Calculated properties

According to r²SCAN, against HSE06's band edges, a Liᵢ center in ZnBeS₂ (Pmc2₁, #26) has a donor ionization energy of 0.53 eV and an energy separation between the deepest defect level and the nearest band edge of 0.53 eV.
According to our DFT code (r²SCAN), 10^19.6 cm⁻³ Na-doped SnO from growth at 545 °C and anion share 1 (remark: in holes, at the solubility limit) has a doping limit in cm⁻³ (log10) of 19.89.
According to VASP (mBJ), 1.4 µm of Al3InAs4, doped to 3e16 cm⁻³ has a breakdown voltage of 51.3 V, an impact ionisation threshold for electrons of 3.15 eV and a drift velocity of electrons at the breakdown electric field of 0.524 10⁷ cm/s.
At the r²SCAN+rVV10 level, Rb₂SnI₂Cl₂ (I4/mmm, #139) shows a ΔEf of -1.5 eV atom⁻¹.
At the HSE (33% exact exchange) with PBEsol spin-orbit shift level, CuI:S (20% CuBr, [S] = 10^16.5 cm⁻³, growth temperature 350 °C, anion share 0.81) shows an acceptor level EA of 0.400 eV.
At the HSE06 level, sodium gadolinium sulfide (C2/m, #12) shows a calculated band gap Eg of 3.0 eV. In experiments on NaGdS2 (R-3m), the band gap is 3.76 eV (doped, band edge in photoluminescence excitation).
At the r2SCAN level, LaRh₆P₄ (P6̄, #174) shows a ΔEf of -0.9 eV atom⁻¹.
At the r2SCAN level, rhombohedral neodymium oxyfluoride shows a ΔEf of -4.1 eV atom⁻¹. Measurements on NdOF (R-3m) find a formation enthalpy of -1202 kJ/mol (powder, 298 K, oxide melt drop solution calorimetry).
At the G0W0@r²SCAN level, zinc dichloride (P3̄m1, #164) shows a one-shot GW band gap of 6.83 eV.
At the an optimally tuned hybrid (PBE-based) level, Li₂CdCl₄ (Cmmm, #65) shows a tuned SR EXX fraction of 41.8 % and a spread of the Wannier function used for tuning of 1.71 Å².
According to HSE06, TlSbO₂ (P2/c, #13) has a calculated direct band gap of 1.69 eV.
According to r²SCAN+rVV10, the (100) surface of CeP (Fm-3m) has an electron work function of 3.4 eV.
According to r2SCAN, wurtzite boron phosphide(112̄0) has a surface formation energy of 1.7 J m-2.
At the RPBE level, Mg₂NbIr₃Sb₃(010) (Imm2, #44) shows a RPBE energy of CH₄ fragments coadsorbed on neighboring sites of 0.41 eV.
According to an independent-particle absorption spectrum (r²SCAN+rVV10, shifted to HSE06's gap), Cd(IO3)2 (C2/c) (gap: HSE06, wavelength: 589, thickness: 500) has a calculated blueshift of the optical absorption onset from the electronic band gap of 0.46 eV, a variation of the optical absorption onset with polarisation of 0.32 eV, an abs. coeff. (589 nm) of 0.00 per μm, a photovoltaic efficiency limit for an absorber thickness of 500 nm of 0.0 %, a real refractive index (589 nm) of 2.19 and a double refraction for 589 nm light of 0.240.
At the r2SCAN level, interstitial H in LaOs4B4 (P42/n) shows an Eb of one added H atom of -0.15 eV, a volume change on inserting one H atom of 2.1 Å³ and a H-induced change in net cell magnetic moment (one atom added) of 0.00 μ_B.
At the DFT code (r²SCAN) level, 10^18.82 cm⁻³ Mg-doped GaSb from growth at 700 °C and anion share 0.6 shows a log₁₀ of the free-hole density nh in cm⁻³ of 18.92, an acceptor level EA of 0.0102 eV, a log₁₀(compensating charge density/cm⁻³) of 13.06 and a chemical-potential supersaturation of -0.404 eV.
At the HSE06 level, Ca25Mg2O27 (R-3m) shows a calculated band gap Eg of 5.4 eV.
According to r2SCAN, AcCuC (C2/m) has a net spin moment of 0.0 Bohr magnetons per atom.
At the r²SCAN+rVV10 level, MgPd₂Tl (Fm3̄m, #225) shows a ΔEf of -0.5 eV atom⁻¹.
At the r²SCAN+D4 level, Lu2HfO4I2 (I4/mmm) shows a density ρ of 8.47 g/cm3 and a ΔE vs. competing phases of 67 meV atom⁻¹.
At the r²SCAN+rVV10 level, YSeCl(001) (Pmmn, #59) shows a surface formation energy of 0.1 J m-2.
At the r2SCAN level, Mg₂IrH₇ (Fm3̄m, #225) shows a net spin moment of 0.0 Bohr magnetons per atom.
According to DD-r²SCANH with spin-orbit coupling, HgAlF₅ (C2/c, #15) has a DD-r²SCANH Eg(min. direct) − Eg(fundamental) of 0.00 eV.